Calculations on the (0001) surface of VGe2 in P6222 (4.4 Å film) with DFT-LDA yield a work function Φ of 4.57 eV. Calculations on V substituting for Nb in a sheet of NbWS4 (1 in 6) with DFT (PBEsol) yield a work function Φ of 5.91 eV. Calculations on the (001) surface of B20 NiSi in P213 (4.5 Å film) with r2SCAN meta-GGA yield a work function Φ of 4.80 eV. As measured, NiSi (Pnma) has a work function of 4.82 eV. Calculations on G-phase MnAl₁₂(001) surface (7.4-Å-thick slab) with DFT (PBEsol) yield a work function Φ of 4.02 eV. With DFT-LDA, we obtain for a nanosheet of FeSe in P4/nmm, no. 129 (1 monolayer) (remark: doubtful) a work function Φ of 4.58 eV. Experimentally, FeSe (P4/nmm) has a work function of 5.05 eV (on the (001) face, by laser photoemission, on a cleaved crystal). With r2SCAN meta-GGA, we obtain for the (100) surface of RuCoGeSi in P21 (4.6 Å film) (remark: doubtful) a work function Φ of 4.52 eV. With r2SCAN meta-GGA, we obtain for SrPd₂BiP(110) surface in I4mm, no. 107 (4.4-Å-thick slab) a work function Φ of 3.72 eV. With DFT (PBE), we obtain for MoGeO₄(010) surface in Cmmm, no. 65 (6.7-Å-thick slab) (remark: not the ground state) a work function Φ of 5.33 eV. With DFT (PBE), we obtain for a substitutional I impurity at the Te site (next to 1 Hf and 2 Zr) in a sheet of HfZrNbTe₆ (1 of 18 replaced) (remark: doubtful) a work function Φ of 4.53 eV. Calculations on TaNbW₃(110) surface in I4mm, no. 107 (9.1-Å-thick slab) with DFT (PBEsol) yield a work function Φ of 4.75 eV. With AM05, we obtain for La₂Bi(100) surface in I4/mmm, no. 139 (6.9-Å-thick slab) a work function Φ of 2.11 eV. Calculations on a substitutional P impurity at the S site in a sheet of Ge₂SSe (with 25% phosphorus and -1.2% equibiaxial strain in the sheet plane) with DFT (PBE) yield a work function Φ of 4.86 eV. Calculations on LiCaMg₂(110) surface in P4/mmm, no. 123 (5.1-Å-thick slab) with DFT (PBE) yield a work function Φ of 2.85 eV. With AM05, we obtain for the (111) surface of fluorite-type PtSn2 in Fm-3m (11.2 Å film) a work function Φ of 4.10 eV. Calculations on CoAsP(100) surface in P2₁, no. 4 (15.6-Å-thick slab) with DFT (PBEsol) yield a work function Φ of 5.05 eV. With DFT (PBE), we obtain for a (10-10) film of CrFe2 (about 10 Å thick ({211} on the underlying cubic axes)) (remark: doubtful) a work function Φ of 4.12 eV.